Formula & Space group & Case & Theory & Result & experiment \\
\hline
RhLa$_2$Si$_3$ & P6/mmm, hexagonal & - & r2SCAN+SOC & density of states within about 0.4 eV of the Fermi level 0.431 states/eV per atom & - \\
Cu$_2$Ba$_2$SSe$_2$ & C2/m, monoclinic & - & r²SCAN & computed widest gap near the Fermi level 1.280 eV; computed gap between filled and empty levels 1.280 eV & - \\
Sr$_2$SeBr$_2$ & R-3m, rhombohedral & two-dimensional (2D) nanosheet, N = 2 layers & HSE06+D3 & ionization energy 7.38 eV & - \\
lithium hexahydridoplatinate(IV) & Fm-3m, cubic & $\mathrm{Bi_{Pt}}$ defect, 1 in every 8 substituted & MACE-MPA-0+D3(BJ) (machine-learned potential) & substitution energy 6.26 eV & - \\
Ga$_3$Co$_4$Fe & P4/mmm, tetragonal & $\mathrm{Os_{Fe}}$ defect, 1 in every 4 substituted & PBEsol+DMFT & largest lasting moment of a d shell in the paramagnet 2.574 μB; largest instantaneous moment of a d shell 2.783 μB & - \\
Ir$_5$Ru$_4$ & I4/mmm, tetragonal & - & HSE06 & computed band gap 0.00 eV & - \\
MoWCoNi2Si4 & Cm & - & r²SCAN & transverse speed of sound in a polycrystal 3.149 km/s; elastic Debye temperature 437.3 K & - \\
Sc$_2$SiTe & R-3m, rhombohedral & $\mathrm{P_{Si}}$ defect, 1 in every 7 substituted & r²SCAN & density of states within about 0.4 eV of the Fermi level 0.203 states/eV per atom & - \\
BiSb3P4S4 & P1 & - & N12-SX & computed band gap 1.66 eV & - \\
InZnNO & Pmc2$_1$, orthorhombic & (010) surface plane, 11.6 Å thick film & r²SCAN & ionization energy 5.56 eV & - \\
ordered In$_{0.75}$Al$_{0.25}$P & I-42m, tetragonal & $\mathrm{Zn_{In}}$ defect (site 1 of 2), 1 in every 12 substituted & MGGAC & computed widest gap near the Fermi level 2.317 eV; computed gap between filled and empty levels 0.000 eV & In0.75Al0.25P (alloy, P63mc): band gap 2.05 eV (nanostructure, 300 K, cathodoluminescence) \\
MnCs$_2$F$_2$Cl$_4$ & I4/mmm, tetragonal & - & optPBE-vdW & computed widest gap near the Fermi level 1.218 eV; computed gap between filled and empty levels 1.218 eV & - \\